Simulation summary

crystal & space group & theory & remark & result & measured \\
\hline
alpha-PtO$_2$ & P$\bar{3}$m1 & HSE & - & calculated minimum direct band gap 3.60 eV; calculated band gap including spin-orbit coupling 3.04 eV; calculated lowest direct bandgap including spin-orbit interaction 3.60 eV & PtO2 (P-3m1): band gap 1.3 eV (film, optical) \\
NaBaNdSi3O9 & P212121 & r²SCAN & 4f levels left out & calculated minimum direct band gap 5.60 eV & - \\
Cs$_2$La$_2$Te$_3$S & P3m1 & HSE & - & calculated minimum direct band gap 2.64 eV; calculated band gap including spin-orbit coupling 1.84 eV; calculated lowest direct bandgap including spin-orbit interaction 2.48 eV & - \\
CsAsF$_4$ & P2$_1$ & HSE & - & calculated minimum direct band gap 6.24 eV; calculated band gap including spin-orbit coupling 6.21 eV & - \\
CaCoF$_4$ & I4/mcm & HSE & - & calculated minimum direct band gap 5.34 eV & - \\
SrCu$_2$(TeO$_3$)$_2$Cl$_2$ & P2$_1$ & r2SCAN+U & - & calculated minimum direct band gap 1.91 eV; calculated band gap including spin-orbit coupling 1.91 eV & - \\
Cd$_3$(BO$_3$)(PO$_4$) & Pna2$_1$ & HSE & - & calculated minimum direct band gap 4.02 eV; calculated band gap including spin-orbit coupling 3.91 eV & - \\
Ne & Fm$\bar{3}$m & r2SCAN+rVV10 & - & calculated minimum direct band gap 13.26 eV & Ne (Fm-3m): band gap 21.58 eV (at an unstated temperature, by optical transmission, on a film) \\
C$_{20}$H$_{40}$Cl$_2$CoN$_8$O$_6$ & P$\bar{1}$ & HSE & - & calculated minimum direct band gap 4.60 eV & - \\
ordered In$_{0.25}$Al$_{0.75}$Te & P6$_3$mc & r2SCAN+rVV10 & - & calculated minimum direct band gap 1.74 eV; calculated band gap including spin-orbit coupling 0.96 eV & - \\
HgSb$_2$S$_4$ & C2/m & HSE & - & calculated minimum direct band gap 1.79 eV; calculated band gap including spin-orbit coupling 1.76 eV; calculated lowest direct bandgap including spin-orbit interaction 1.76 eV & - \\
La3PuO7 & Cmcm & HSE & - & calculated minimum direct band gap 3.05 eV & - \\